Simulation summary

We ran r²SCAN on Nb2CP MAX phase and found that its a-axis lattice constant is 3.305 Å and its lattice parameter c is 11.54 Å. In the lab, it shows a = 3.28, c = 11.5 Å (powder).
We ran r²SCAN on a Cd_Al center in rhombohedral Al2 La1 O6 Y1 (R32, No. 155) (substitution level 1/8) and found that its a-axis lattice constant is 5.381 Å, its lattice parameter c is 13.15 Å, its average nearest-neighbor distance at the 6-coordinate dopant site is 2.149 Å and its relative variation of the volume per atom is 4.266 %.
When a film, in (110) orientation, of Ru1 Ti1 (thickness ≈ 9 Å) is calculated with GGA-PBE, the a-axis lattice constant is 3.080 Å, the cell length b is 4.355 Å, the nearest-neighbor distance averaged over all atoms is 2.600 Å and the thickness between the outermost atoms is 6.518 Å.
When rhombohedral ordered Hg0.5Zn0.5Te (R3m, No. 160) is calculated with GGA-PBEsol, the a-axis lattice constant is 4.447 Å, the lattice parameter c is 21.85 Å, the calculated density is 6.938 g/cm^3, the nearest-neighbor distance averaged over all atoms is 2.680 Å and the minimum interatomic distance is 2.627 Å.